Computed values

We ran r²SCAN0+D4 on NdNaS2 (space group R-3m, No. 166) (-1% biaxial strain in the (0001) plane) and found that its largest on-site spin moment is 2.987 μB.
Experiment gives AlYO3 (perovskite, Pnma) a formation enthalpy of -1813.4 kJ/mol, or -3.7589 eV/atom (298 K). When AlYO3 (space group R-3c, No. 167) (started as R-3c) is calculated with PBEsol, the enthalpy of formation is -3.39 eV/atom.
When CsICl2 (space group R-3m, No. 166) (+4.5% shear strain between [0001] and [1-100]) is calculated with GW (G0W0 from PBE), the theoretical lowest direct band-gap energy E_dir is 4.717 eV.
When Fe2P-type Pt2Ge is calculated with PBEsol, the D(E) averaged from about 0.2 eV below to about 0.2 eV above E_F is 0.224 states/eV per atom.
When Ga4YN5 (space group Immm, No. 71) is calculated with PBE, the harmonic average of the effective mass of holes over crystal directions is 0.298 m₀.
When ordered Ge0.7Si0.3 (space group R3m, No. 160) (at 1 GPa) is calculated with LDA, the V/N is 20.8 A^3/atom.
When ordered In0.5Ga0.25Al0.25Sb (space group Pmm2, No. 25) (+1.5% uniaxial strain along [010]) is calculated with PBE+D3, the theoretical energy gap is 0.00 eV.
We ran MACE-MPA-0 (machine-learned potential) on rutile-type CaBr2 (-2% uniaxial strain along [110]) and found that its strain energy is 1.797 meV per atom and its uniaxial stress σ (positive in tension) is -0.843 GPa.
Experiment gives MoMgSr2O6 (I4/m) a band gap of 2.7 eV (powder, diffuse reflectance). We ran r²SCAN+D3(BJ) on MoMgSr2O6 (space group I4/m, No. 87) and found that its theoretical lowest direct band-gap energy E_dir is 2.600 eV.
Experiment gives unstrained TaPb2FeO6 (alloy, R3m) an ordered moment of 3.08 μB (for Fe, 10 K, neutron powder diffraction). We ran PBEsol on TaPb2FeO6 (space group Fm-3m, No. 225) (-2% biaxial strain in the (111) plane) (remark: doubtful) and found that its largest on-site spin moment is 3.903 μB and its strain energy is -43.05 meV per atom.
When Ge3C2 (space group Imm2, No. 44) is calculated with r²SCAN+rVV10, the D(E) averaged from about 0.2 eV below to about 0.2 eV above E_F is 0.145 states/eV per atom.
We ran PET-MAD-S 1.6 (machine-learned potential) on ZnSiN2 (space group P3m1) (remark: without LO-TO splitting) and found that its top zone-centre optical mode is 1020 cm⁻¹.
When ordered Mg0.5Cd0.5B2H8 (space group Cmm2, No. 35) is calculated with PET-OMat-S (machine-learned potential), the V/N is 9.3 A^3/atom.
We ran PBE on a free-standing 2D crystal of GeBi2Te4 (-1% biaxial strain in its plane) (remark: doubtful) and found that its conduction band minimum below the vacuum level is 4.77 eV.
We ran PBEsol on NbAuP2 (space group R-3m, No. 166) and found that its D(E) averaged from about 0.2 eV below to about 0.2 eV above E_F is 0.416 states/eV per atom and its avg. Fermi velocity v_F is 3.682 10⁵ m/s.
When a sheet of HfSnSe4 is calculated with WC, the workfunction is 6.00 eV.
We ran PBE on Pb2ScSbO6 (space group P4/mmm, No. 123) and found that its enthalpy of formation is -1.77 eV/atom.
When Fe2YLaO6 (space group P4/mmm, No. 123) is calculated with RPBE, the D(E) averaged from about 0.2 eV below to about 0.2 eV above E_F is 0.473 states/eV per atom, the degree of spin polarisation around E_F is -54.01 % and the largest on-site spin moment is 2.643 μB.
We ran LDA on ZnHgPI (space group Pmm2, No. 25) (+1% biaxial strain in the (001) plane) and found that its V/N is 27.2 A^3/atom.
We ran PET-MAD-S 1.6 (machine-learned potential) on Ta2NbWAl12 (space group Pmmm) and found that its V/N is 15.4 A^3/atom.
We ran LDA on ordered Ba0.5Ca0.5TiO3 (space group Pm, No. 6) and found that its lattice constant a is 3.863 Å, its length of lattice vector b is 5.510 Å, its c is 5.546 Å, its ρ is 5.192 g/cc, its mean nearest-neighbour (NN) spacing is 2.016 Å and its conventional unit-cell parameter β is 90.30 deg.
When PbIrPAs (space group P3m1) (-2% biaxial strain in the (0001) plane) is calculated with r2SCAN, the V/N is 24.2 A^3/atom.
We ran PET-OMAD-S (machine-learned potential) on ordered Y3In0.5Al0.5N4 (space group P-42m, No. 111) and found that its bulk modulus B is 122 GPa.
When ordered Rb0.5Li0.5TaO3 (space group R32, No. 155) is calculated with PBE, the theoretical energy gap is 2.38 eV.